crystal, space group, case, theory, remark, result, expt.
trigonal Cu2InGaO4, "P-3m1, #164", -, PBEsol, doubtful, hole effective mass (harmonic mean over directions) 2.908 m_0, -
trigonal RhCo, "P-3m1, #164", -, PET-OMat-S (machine-learned potential), -, average volume per atom 13 A^3/atom, -
monoclinic Sc2InAlN4, "C2/m, #12", +0.8% uniaxial strain parallel to [100], PBE, -, longest In bond length in the first coordination shell 2.313 Å; mean lateral strain ε_lat -0.148 %, -
tetragonal Cs3ZnBr5, "I4/mcm, #140", under biaxial strain of -1.5% in the (001) plane, LDA, -, effective mass of electrons 0.35 m_0, -
tetragonal PbSnO2, "P4/nmm, #129", under biaxial strain of -1.6% in the (001) plane, PET-OMAD-S+D3(BJ) (machine-learned potential), -, average volume per atom 17 A^3/atom, -
YLuSe2F2, R-3m, -0.8% biaxial strain in the (0001) plane, r²SCAN+D3(BJ), -, hole effective mass (harmonic mean over directions) 0.425 m_0, -
alpha-PbF2, Pnma, +1% biaxial strain in the (010) plane, PBEsol, doubtful, hole effective mass (harmonic mean over directions) 1.642 m_0, -
Zr3Fe4Sb2, P-62m, +4.5% uniaxial strain along [11-20], PBE, "doubtful: the average over energy may be far from the value at the Fermi level itself, and can even change the other way", DOS within ~0.2 eV of E_F 0.809 states/eV per atom, -
PI3, P63, -, r²SCAN+D3(BJ), -, lowest zone-centre optic mode frequency (negative when imaginary) 29.84 cm^-1, -
rhombohedral MgSnN2, "R3m, #160", -, PBE, -, E_f -0.2 eV atom⁻¹, -
MoTe2, P21/m, +4.5% biaxial strain in the (001) plane, PBE+D3(BJ), -, unit-cell parameter a 6.622 Å; unit-cell edge length b 3.625 Å; length of lattice vector c 12.79 Å; volumetric mass density 7.614 g/cm3; average nearest-neighbor distance 2.739 Å; distance from molybdenum to the closest atom in its first coordination shell 2.697 Å, "MoTe2 (1T' monoclinic, P21/m): a = 6.339, b = 3.466, c = 13.844 Å (X-ray diffraction, on the paper's own axes); unstrained MoTe2 (β, monoclinic, P21/m): density 7.67 g/cm³"
InSnTe2, P4/mmm, -1% biaxial strain in the (001) plane, LDA, -, mean carrier speed at the Fermi energy 6.270 10⁵ m/s; E_strained − E_unstrained 1.923 meV/atom; average in-plane stress (tensile positive) -0.978 GPa, -
monoclinic WHf3O8, "C2/m, #12", in the WTi3O8 lattice, PBEsol, -, DOS within ~0.4 eV of E_F 0.407 states/eV per atom, -
monoclinic HfZrO4, "Pc, #7", -, GLLB-SC, -, hole effective mass (harmonic mean over directions) 2.570 m_0, -
orthorhombic InGa2As3, "Imm2, #44", "uniaxially strained by +4.5% along [001], zero transverse strain", SevenNet-0 (machine-learned potential), without LO-TO splitting, maximum zone-center phonon frequency (no LO-TO splitting) 201 cm^-1, -
tetragonal FePdB2, "I-4m2, #119", -, MACE-MPA-0 (machine-learned potential), -, lowest zone-centre optic mode frequency (negative when imaginary) 99.34 cm^-1, -
Hg3CdS2Te2, P4/mmm, -, SCAN, -, theoretical band gap 0.0 eV, -
monoclinic Co2PtAl4, "Cm, #8", in the Co2NiAl4 lattice, r²SCAN+rVV10, -, total magnetic moment per atom 0.2 μ_B/atom, -
AlB3N4, Pmm2, at 3 GPa, vdW-DF-C09, -, effective mass of electrons 0.66 m_0, -
Al2AsSb, P3m1, -, B3PW91, -, theoretical lowest direct band-gap energy E_dir 1.357 eV, -
orthorhombic NbVN2, "Imm2, #44", -, revPBE, -, DOS within ~0.2 eV of E_F 0.149 states/eV per atom, -
zinc-blende ZnSe, F-43m, -, LDA, -, theoretical band gap 1.4 eV, "band gap 2.67 eV (cubic, 300 K)"
olivine-type LiMgPO4, -, -, SevenNet-0 (machine-learned potential), -, average volume per atom 10 A^3/atom, volume 10.05 Å³/atom (diffraction)
GeSnI4, -, "isolated sheet, -1.5% in-plane biaxial strain", PBE+D3(BJ), -, ionization energy 5.7 eV, -
tetragonal PrBiSe2Cl2, "P4mm, #99", -, r2SCAN, -, highest spin magnetic moment among all atomic sites 1.867 μ_B, -
RbNbO3, Pm-3m, -, GW (G₀W₀@PBE), -, theoretical lowest direct band-gap energy E_dir 2.666 eV, -
anatase TiO2, I41/amd, "+2% biaxial strain in the (001) plane, other dimensions held", GW (G₀W₀@PBE), -, theoretical band gap 3.4 eV, "unstrained TiO2 (anatase, I41/amd): band gap 3.2 eV (bulk value)"
orthorhombic FeRhNiAl, "Pmmm, #47", in the FeRhPtAl lattice, r2SCAN, -, total magnetic moment per atom 1.0 μ_B/atom, -
monoclinic ZrSi5N8, "Pm, #6", under biaxial strain of -1.5% in the (010) plane, PBE, -, average volume per atom 11 A^3/atom, -
trigonal WMo3S3Se5, "P3m1, #156", under +1.5% shear between [0001] and [1-100], PBE, doubtful: the gap is so narrow that the bands may be inverted, effective mass of electrons 0.62 m_0, -
cubic Ta, "Im-3m, #229", -, SevenNet-0 (machine-learned potential), -, average volume per atom 18 A^3/atom, volume 18.01 Å³/atom (diffraction)
monoclinic Fe3Ni4, "C2/m, #12", "-3% (100) biaxial strain, out-of-plane dimension fixed", PBE, -, total magnetic moment per atom 1.5 μ_B/atom, -